Task: estimate the r2SCAN result for AgInSe2 (AISe) (P4_2/m) (-0.5% uniaxial strain along [100]).
Answer: theoretical E_gap 2.39 eV
When unstrained AgInSe2 (phase not stated) is measured, the band gap is 1.19 eV (direct, bulk).

Task: estimate the mTASK result for GeRhF6 (R-3).
Answer: DOS within ~0.2 eV of EF 0.424 states/eV per atom, spin polarization near the Fermi level 100 % and largest on-site spin moment 0.914 μ_B

Q: What does PET-OMAD-S (machine-learned potential) give for CuInGa4Se8 (P-42m)?
A: The lowest ω_opt(Γ) (< 0 if imaginary) is 50.64 cm^-1.

Task: estimate the HSEsol result for MgLi2SiTe4 (I-42m).
Answer: theoretical E_gap 2.21 eV

Task: estimate the r2SCAN result for AgGaS2 (P3m1).
Answer: cell volume per atom 18.9 Å³ per atom
When AgGaS2 (I-42d) is measured, the volume is 21.15 Å³/atom (diffraction).

Q: What does r2SCAN give for Ta8W (I4/mmm) (+1.8% shear strain between [100] and [001])?
A: The average nearest-neighbor distance is 2.805 Å, the minimum first-shell coordination distance d_min of Ta is 2.792 Å and the d_max from Ta to its first coordination shell is 3.333 Å.

Task: estimate the r2SCAN result for alpha-WB (I41/amd) (at 10 GPa).
Answer: cell volume per atom 10.1 Å³ per atom
Measurements on WB (I41/amd) at ambient pressure find a volume of 10.27 Å³/atom (diffraction).

Task: estimate the TASK result for Cs2TlAlCl6 (Fm-3m) (+0.75% biaxial strain in the (111) plane).
Answer: theoretical E_gap 5.78 eV